Calculated properties

[an estimate of Ce³⁺'s light (PBEsol ΔSCF and a learned potential's force constants, scaled to measurement)] trigonal GdLaO3 (P3m1): estimated Ce³⁺ 5d→4f emission energy = 2.81 eV
[an estimate of Ce³⁺'s light (r²SCAN+U ΔSCF and a learned potential's force constants, scaled to measurement)] cubic Ba4H6LiLu3O6 (Im-3m): estimated Ce³⁺ 5d→4f emission energy = 1.62 eV